Computed values

Formula & Space group & Case & Theory & Remark & Result & observed \\
\hline
monoclinic Ga$_{5}$Al$_{3}$Sb$_{5}$As$_{3}$ & No. 6 & - & PET-OMat-S (machine-learned potential) & - & shear modulus (Hill average) 27.25 GPa; Young's modulus (Hill average) 68.50 GPa; Poisson's ratio (Hill average) 0.257; Vickers hardness (empirical estimate) 4.114 GPa; longitudinal speed of sound in a polycrystal 4.224 km/s; transverse speed of sound in a polycrystal 2.416 km/s & - \\
tetragonal LaIr$_{2}$Ga$_{2}$ & No. 139 & - & SevenNet-l3i5 (machine-learned potential) & - & shear modulus (Hill average) 30.01 GPa; Young's modulus (Hill average) 83.34 GPa; elastic constant C11 168.2 GPa; elastic constant C12 92.18 GPa; elastic constant C13 107.8 GPa; elastic constant C33 170.2 GPa & - \\
zinc-blende HgSe & F-43m & - & WC & - & shear modulus (Hill average) 13.87 GPa; Young's modulus (Hill average) 38.16 GPa; elastic constant C11 60.75 GPa; elastic constant C12 46.49 GPa; elastic constant C44 21.60 GPa; Poisson's ratio (Hill average) 0.376 & shear modulus 14.8 GPa (isotropic average of measured elastic constants), C11 62.2 GPa (ultrasonic wave velocities), C12 44 GPa (300 K), C44 22 GPa (single crystal, 298 K), Poisson's ratio 0.361 (isotropic average of measured elastic constants) \\
orthorhombic MnFeCd & No. 62 & - & SevenNet-l3i5 (machine-learned potential) & - & shear modulus (Hill average) 37.59 GPa; Young's modulus (Hill average) 99.03 GPa; Poisson's ratio (Hill average) 0.317; longitudinal speed of sound in a polycrystal 4.214 km/s; transverse speed of sound in a polycrystal 2.180 km/s; elastic Debye temperature 290.7 K & - \\
rhombohedral In$_{5}$N$_{4}$As & No. 160 & - & MACE-MPA-0 (machine-learned potential) & - & shear modulus (Hill average) 33.23 GPa; Young's modulus (Hill average) 88.98 GPa; elastic constant C11 138.8 GPa; elastic constant C12 62.25 GPa; elastic constant C13 65.75 GPa; elastic constant C33 165.3 GPa & - \\
trigonal Hf$_{2}$Ni$_{4}$ZnAl & No. 164 & - & SevenNet-0 (machine-learned potential) & - & shear modulus (Hill average) 36.73 GPa; Young's modulus (Hill average) 102.3 GPa; elastic constant C11 203.6 GPa; elastic constant C12 138.5 GPa; elastic constant C13 126.9 GPa; elastic constant C33 236.4 GPa & - \\
K2NaP & P63/mmc & - & BLYP+D3(BJ) & - & shear modulus (Hill average) 14.92 GPa; Young's modulus (Hill average) 36.57 GPa; elastic constant C11 45.53 GPa; elastic constant C12 13.01 GPa; elastic constant C13 9.64 GPa & - \\
SnO2 & Pbca & - & rigid-ion Morse (force field) & - & shear modulus (Hill average) 95.20 GPa; Young's modulus (Hill average) 244.7 GPa; Poisson's ratio (Hill average) 0.285; longitudinal speed of sound in a polycrystal 6.868 km/s; transverse speed of sound in a polycrystal 3.767 km/s; elastic Debye temperature 539.7 K & SnO2 (P42/mnm): shear modulus 101.7 GPa, Young's modulus 233 GPa, Debye temperature 570 K; SnO2 (cassiterite, P42/mnm): transverse speed of sound 3.4 km/s; SnO2 (rutile, P42/mnm): Poisson's ratio 0.294 (298 K, Hill average from single-crystal constants, ultrasonic pulse), longitudinal speed of sound 7.02 km/s \\
rhombohedral B$_{2}$Al$_{5}$As$_{4}$Sb$_{3}$ & No. 160 & - & PET-OMat-S (machine-learned potential) & - & shear modulus (Hill average) 35.42 GPa; Young's modulus (Hill average) 89.90 GPa; elastic constant C11 105.2 GPa; elastic constant C12 39.47 GPa; elastic constant C13 38.47 GPa; elastic constant C33 146.1 GPa & - \\
perovskite CdTiO$_{3}$ & No. 62 & - & MACE-MPA-0+D3(BJ) (machine-learned potential) & - & shear modulus (Hill average) 87.09 GPa; Young's modulus (Hill average) 227.5 GPa; Poisson's ratio (Hill average) 0.306; longitudinal speed of sound in a polycrystal 7.084 km/s; transverse speed of sound in a polycrystal 3.743 km/s; elastic Debye temperature 558.0 K & shear modulus 98 GPa (perovskite, isotropic aggregate value), longitudinal speed of sound 7.22 km/s (perovskite structure, polycrystal, bulk density 6.331 g/cm3), transverse speed of sound 3.94 km/s (perovskite structure, polycrystal, bulk density 6.11 g/cm3) \\
SnBr2 & P-3m1 & - & vdW-DF-C09 & - & shear modulus (Hill average) 8.76 GPa; Young's modulus (Hill average) 22.92 GPa; elastic constant C11 35.29 GPa; elastic constant C12 12.75 GPa; elastic constant C13 15.09 GPa & - \\
orthorhombic Ag$_{2}$Cu$_{4}$Al & No. 44 & - & PET-OMAD-S (machine-learned potential) & - & shear modulus (Hill average) 34.76 GPa; Young's modulus (Hill average) 95.74 GPa; Poisson's ratio (Hill average) 0.377; longitudinal speed of sound in a polycrystal 4.467 km/s; transverse speed of sound in a polycrystal 1.984 km/s; elastic Debye temperature 281.0 K & - \\
trigonal MgAl$_{2}$SnO$_{6}$ & No. 164 & - & rigid-ion Morse (force field) & doubtful: it relaxed to a cell whose proportions differ from the given one's by over 8% & shear modulus (Hill average) 76.44 GPa; Young's modulus (Hill average) 195.9 GPa; elastic constant C11 317.6 GPa; elastic constant C12 132.4 GPa; elastic constant C13 111.0 GPa; elastic constant C33 139.0 GPa & - \\
trigonal Li$_{2}$Ta$_{2}$SeTe$_{3}$ & No. 156 & pressure: 4 GPa & r2SCAN meta-GGA & - & shear modulus (Hill average) 48.65 GPa; Young's modulus (Hill average) 120.8 GPa; elastic constant C11 154.2 GPa; elastic constant C12 42.25 GPa; elastic constant C13 49.44 GPa & - \\
hexagonal CuCo$_{5}$Ge$_{3}$ & No. 193 & - & PET-OMat-S (machine-learned potential) & - & shear modulus (Hill average) 52.08 GPa; Young's modulus (Hill average) 142.6 GPa; elastic constant C11 282.6 GPa; elastic constant C12 171.9 GPa; elastic constant C13 108.9 GPa; elastic constant C33 294.6 GPa & - \\
rhombohedral UO$_{2}$H$_{2}$ & No. 166 & - & rVV10 & - & shear modulus (Hill average) 18.35 GPa; Young's modulus (Hill average) 45.85 GPa; elastic constant C11 107.4 GPa; elastic constant C12 41.29 GPa; elastic constant C13 7.50 GPa & - \\
tetragonal Sc$_{4}$FePt & No. 123 & - & PET-OMat-S (machine-learned potential) & - & shear modulus (Hill average) 31.72 GPa; Young's modulus (Hill average) 81.99 GPa; elastic constant C11 135.4 GPa; elastic constant C12 38.34 GPa; elastic constant C13 51.20 GPa; elastic constant C33 68.24 GPa & - \\
rhombohedral MgHg$_{2}$Zn$_{2}$Te$_{5}$ & No. 160 & ordering with R3m symmetry, 36% of pairs unlike & PET-OMat-S (machine-learned potential) & - & shear modulus (Hill average) 15.05 GPa; Young's modulus (Hill average) 39.67 GPa; elastic constant C11 59.53 GPa; elastic constant C12 26.07 GPa; elastic constant C13 22.45 GPa; elastic constant C33 66.05 GPa & - \\
tetragonal CrPd$_{12}$Zn$_{3}$ & No. 123 & - & PET-OMat-S (machine-learned potential) & - & shear modulus (Hill average) 37.19 GPa; Young's modulus (Hill average) 102.0 GPa; elastic constant C11 154.0 GPa; elastic constant C12 121.4 GPa; elastic constant C13 122.5 GPa; elastic constant C33 150.8 GPa & - \\
orthorhombic Hg$_{3}$ZnS$_{2}$Se$_{2}$ & No. 35 & - & Stillinger-Weber (force field) & - & shear modulus (Hill average) 23.70 GPa; Young's modulus (Hill average) 63.31 GPa; Poisson's ratio (Hill average) 0.336; longitudinal speed of sound in a polycrystal 3.617 km/s; transverse speed of sound in a polycrystal 1.800 km/s; elastic Debye temperature 205.0 K & - \\
TiAu8 & I4/mmm & - & EAM (force field) & - & shear modulus (Hill average) 26.23 GPa; Young's modulus (Hill average) 74.53 GPa; elastic constant C11 202.3 GPa; elastic constant C12 119.5 GPa; elastic constant C13 147.2 GPa; elastic constant C33 173.5 GPa & - \\
tetragonal AgAu$_{2}$AsTe$_{4}$ & No. 121 & - & PET-MAD-S 1.6 (machine-learned potential) & - & shear modulus (Hill average) 8.55 GPa; Young's modulus (Hill average) 24.22 GPa; elastic constant C11 57.35 GPa; elastic constant C12 46.72 GPa; elastic constant C13 44.42 GPa; elastic constant C33 53.17 GPa & - \\
Fe6Co & R-3m & - & MACE-MPA-0 (machine-learned potential) & - & shear modulus (Hill average) 102.9 GPa; Young's modulus (Hill average) 266.0 GPa; elastic constant C11 373.9 GPa; elastic constant C12 147.7 GPa; elastic constant C13 121.7 GPa; elastic constant C33 389.4 GPa & - \\
hexagonal SrMg$_{6}$Zn$_{4}$ & No. 187 & - & MACE-MPA-0 (machine-learned potential) & - & shear modulus (Hill average) 20.93 GPa; Young's modulus (Hill average) 53.14 GPa; elastic constant C11 59.70 GPa; elastic constant C12 26.90 GPa; elastic constant C13 25.75 GPa; elastic constant C33 70.25 GPa & - \\
Co4PtPdNi2 & Cmmm & at 10 GPa & PET-OMat-S (machine-learned potential) & - & shear modulus (Hill average) 123.8 GPa; Young's modulus (Hill average) 309.0 GPa; Poisson's ratio (Hill average) 0.248; longitudinal speed of sound in a polycrystal 5.554 km/s; transverse speed of sound in a polycrystal 3.213 km/s; elastic Debye temperature 472.7 K & - \\
trigonal Rh$_{3}$Zn$_{2}$As & No. 164 & - & PET-OMAD-S (machine-learned potential) & - & shear modulus (Hill average) 56.73 GPa; Young's modulus (Hill average) 154.7 GPa; elastic constant C11 279.7 GPa; elastic constant C12 160.4 GPa; elastic constant C13 129.1 GPa; elastic constant C33 305.7 GPa & - \\
rhombohedral CuAlSeTe & No. 160 & - & PET-OMat-S (machine-learned potential) & - & shear modulus (Hill average) 14.28 GPa; Young's modulus (Hill average) 39.25 GPa; elastic constant C11 75.89 GPa; elastic constant C12 52.44 GPa; elastic constant C13 32.85 GPa; elastic constant C33 82.47 GPa & - \\
monoclinic CuFeP$_{2}$ & No. 11 & - & PET-OMat-S (machine-learned potential) & - & shear modulus (Hill average) 56.21 GPa; Young's modulus (Hill average) 148.3 GPa; Poisson's ratio (Hill average) 0.319; longitudinal speed of sound in a polycrystal 5.939 km/s; transverse speed of sound in a polycrystal 3.062 km/s; elastic Debye temperature 439.1 K & - \\
Ag2ZrSSe2 & Cmc21 & - & PET-OMAD-S (machine-learned potential) & - & shear modulus (Hill average) 8.64 GPa; Young's modulus (Hill average) 24.02 GPa; Poisson's ratio (Hill average) 0.390; longitudinal speed of sound in a polycrystal 2.902 km/s; transverse speed of sound in a polycrystal 1.234 km/s; elastic Debye temperature 143.5 K & - \\
orthorhombic FeGaSn & No. 47 & - & MACE-MPA-0 (machine-learned potential) & not the ground state & shear modulus (Hill average) 45.22 GPa; Young's modulus (Hill average) 113.6 GPa; Poisson's ratio (Hill average) 0.256; longitudinal speed of sound in a polycrystal 4.248 km/s; transverse speed of sound in a polycrystal 2.432 km/s; elastic Debye temperature 308.8 K & - \\
antifluorite Li$_{2}$Se & - & - & MACE-MPA-0 (machine-learned potential) & - & shear modulus (Hill average) 27.06 GPa; Young's modulus (Hill average) 64.87 GPa; elastic constant C11 67.35 GPa; elastic constant C12 20.15 GPa; elastic constant C44 29.65 GPa; Poisson's ratio (Hill average) 0.199 & - \\
In2AgSb & P4/mmm & - & PET-OMat-S (machine-learned potential) & doubtful: it relaxed to a cell whose proportions differ from the given one's by over 8% & shear modulus (Hill average) 4.19 GPa; Young's modulus (Hill average) 12.22 GPa; elastic constant C11 58.32 GPa; elastic constant C12 53.44 GPa; elastic constant C13 41.96 GPa; elastic constant C33 65.91 GPa & - \\